Simulation summary

| crystal | symmetry | case | method | remark | result | experiment |
|---|---|---|---|---|---|---|
| trigonal Ge4 Pd1 V7 | P-3m1, #164 | - | PBEsol | - | energy of formation -0.3 eV per atom | - |
| WZr2S2Se4 | P3m1 | - | rev-vdW-DF2 | - | energy of formation -1.0 eV per atom | - |
| tetragonal Fe5 Mn1 Ni2 | P4/mmm, #123 | - | MEAM (force field) | - | shear modulus (Hill average) 61.50 GPa; Young's modulus (Hill average) 164.1 GPa; highest zone-centre vibration of the computed cell 284.7 cm⁻¹; energy relative to the I4/mmm order -1.817 meV/atom; Poisson's ratio (Hill average) 0.334 | - |
| orthorhombic Cs1 Hg2 Te4 Tl1 | I222, #23 | - | PBEsol | - | lowest optical phonon at the zone centre (negative if imaginary) 14.16 cm⁻¹ | - |
| tetragonal Ge4 S2 Se1 Te1 | P4/mmm, #123 | - | rSCAN | doubtful: the step to a band edge, which was taken from another method's bands, may not hold here | calculated band gap 0.0 eV | - |
| tetragonal Mo5 Nb1 Ti4 | P4/mmm, #123 | - | r2SCAN | - | volume 16 Å³ per atom | - |
| monoclinic Cr5 Rb1 S8 | C2/m, #12 | - | PBEsol | - | largest spin moment on one atom 2.638 μB | - |
| cubic Ni1 Pt7 | Fm-3m, #225 | no spin | LDA | - | density of states within about 0.4 eV of the Fermi level 1.655 states/eV per atom | - |
| SrAg2SnS3Se | P1 | - | HSE06 | - | calculated smallest direct gap 1.861 eV | - |
| trigonal ordered Ga0.875Al0.125S | P3m1, #156 | - | PBEsol+D3(BJ) | - | calculated band gap 1.5 eV | - |
| triclinic Cd2 Pb2 Se5 Sn1 | P1, #1 | - | r2SCAN | doubtful: it includes the strain energy of another functional's geometry | energy relative to the C2/m order -2.737 meV/atom | - |
| tetragonal Al3 Co2 Ta1 | P4/mmm, #123 | - | SCAN | - | calculated band gap 0.0 eV | - |
| Mn6Fe3Co2Ni | Cm | +0.5% biaxial strain in the (001) plane | r2SCAN | - | volume 10 Å³ per atom | - |
| orthorhombic Al4 As4 Ga1 N1 | Imm2, #44 | - | PBEsol | - | energy of formation -0.4 eV per atom | - |
| beta-MnO2 | P42/mnm | +1.5% biaxial strain in the (001) plane, other dimensions held | r2SCAN | - | net moment 0.0 μB per atom | - |
| La2NiTiO6 | R-3 | - | r2SCAN | not the ground state | largest spin moment on one atom 1.661 μB | La2NiTiO6 (P21/c): ordered moment = 2.05 μB (for Ni, 1.5 K, neutron powder diffraction) |
| tetragonal F4 Mn1 Tl2 | I4/mmm, #139 | - | PBEsol+U | - | net moment 0.7 μB per atom | - |
| Ni3AgCu2Au2 | R3m | - | PBEsol | - | energy of formation 0.1 eV per atom | - |
| triclinic Ag1 Al2 Cu1 S3 Te1 | P1, #1 | P1 order with 50% unlike pairs | LDA | doubtful: it includes the strain energy of another functional's geometry | energy relative to the P1 order with 67% unlike pairs 56.33 meV/atom | - |
| rhombohedral Al3 Cu1 Rh4 | R-3m, #166 | - | PBEsol | - | volume 13 Å³ per atom | - |
| orthorhombic B4 Mn3 | Immm, #71 | at 8 GPa | SevenNet-l3i5 (machine-learned potential) | - | volume 8 Å³ per atom | B4 Mn3 (Immm) at ambient pressure: volume = 8.24 Å³/atom (diffraction) |
| perovskite TlMnF3 | - | +1% uniaxial strain along [001] | AM05 | - | largest spin moment on one atom 4.515 μB | unstrained TlMnF3 (cubic perovskite, Pm-3m): ordered moment = 4.9 μB (for Mn, 4.2 K, neutron diffraction) |
| monoclinic Cu1 Li2 P1 S4 | Pc, #7 | on the lattice of Li2CuSbS4 | LC-ωPBE | - | calculated band gap 8.5 eV | - |
| monoclinic Hg5 S2 Se2 Te1 | C2/m, #12 | on the lattice of Pb5S2Se2Te | HSE06 | doubtful: a control may not isolate what it is meant to, or may not be quite as described | calculated band gap 0.0 eV | - |